Calculated properties

Calculations on EuIr2Si2 in I4/mmm, No. 139 with PBEsol yield a lattice constant a of 4.068 angstrom, a lattice parameter c of 10.08 angstrom, a calculated density of 11.80 g/cm^3, an average distance from each atom to its closest neighbor of 2.542 angstrom and a minimum atomic pair distance r_min of 2.393 angstrom. In the lab, it shows a = 4.084, c = 10.111 Å (300 K, synchrotron powder diffraction).

With r²SCAN, we obtain for a substitutional Zr impurity at the Ti site in C3Si2Ti in P3m1, No. 156 (sublattice concentration 1/9) a substitution energy E_sub of 0.71 eV.